Formula & Space group & Case & measured & Functional & Remark & E$_f$ [eV atom⁻¹] \\
\hline
ZrTiO4 & I-4m2 & - & ZrTiO4 (alloy, Pbcn): formation enthalpy = -2024 kJ/mol (298 K, oxide-melt solution calorimetry) & GGA-PBEsol & - & -3.3 \\
ordered In$_{0.5}$Ga$_{0.5}$Se & #6 & - & - & PET-MAD-S 1.6+D3(BJ) (machine-learned potential) & - & -0.7 \\
La$_2$O$_3$ & #191 & started as P-62m & La2O3 (A-type, P-3m1): formation enthalpy = -1793.7 kJ/mol (298 K) & GGA-PBEsol & - & -3.2 \\
Al4Se3S & Cm & - & - & LDA & - & -0.8 \\
Zn$_2$BeS$_2$Te & #44 & - & - & MACE-MPA-0 (machine-learned potential) & - & -0.6 \\
tetragonal barium calcium hafnium oxide BaCaHf2O6 & P4mm & - & - & SCAN & doubtful: it includes the strain energy of another functional's geometry & -3.7 \\
GePb$_3$C$_4$ & #160 & - & - & PET-MAD-S 1.6 (machine-learned potential) & - & 1.3 \\
CaK$_2$SiO$_4$ & #121 & - & - & r²SCAN+rVV10 & doubtful: it includes the strain energy of another functional's geometry & -2.6 \\
trigonal Cd2AsBr & P3m1, no. 156 & - & - & GGA-PBE & - & -0.4 \\
Cd5S3Se2 & I-4m2 & - & - & PET-OMAD-S (machine-learned potential) & - & -0.6 \\
Tm2Pr3Fe2 & C2/c & - & - & GGA-PBE & - & 0.1 \\
CuPt$_3$ & #187 & - & - & GGA-PBEsol & - & 0.0 \\
Zn$_3$SeTe$_2$ & #156 & - & - & PET-OMAD-S+D3(BJ) (machine-learned potential) & - & -0.4 \\
ordered In$_{0.5}$Al$_{0.5}$Te & #166 & - & - & GGA-PBE & - & -0.3 \\
ZnKAs & #186 & - & - & GGA-PBEsol & - & -0.4 \\
Pb$_2$CGe & #156 & - & - & rev-vdW-DF2 & - & 1.0 \\
GaAgAu$_4$La$_2$ & #166 & - & - & PW91 & - & -0.6 \\
SnMgN$_2$ & #166 & - & - & MACE-MPA-0 (machine-learned potential) & - & 0.4 \\
PtMoSe$_4$ & #10 & - & - & r²SCAN+rVV10 & doubtful: it includes the strain energy of another functional's geometry & -0.3 \\
η-Ta$_2$N$_3$ & #62 & - & - & GGA-PBEsol & - & -1.2 \\
Ga2S2Se & P-3m1 & - & - & r²SCAN+D3(BJ) & doubtful: it includes the strain energy of another functional's geometry & -0.5 \\
Pd2SnSi & Pmn21 & - & - & GGA-PBEsol & - & -0.6 \\
FeV & #65 & - & - & PBE+rVV10L & doubtful: it includes the strain energy of another functional's geometry & -0.1 \\
NbHf$_3$Si$_8$ & #21 & - & - & r²SCAN+rVV10 & doubtful: it includes the strain energy of another functional's geometry & -0.5 \\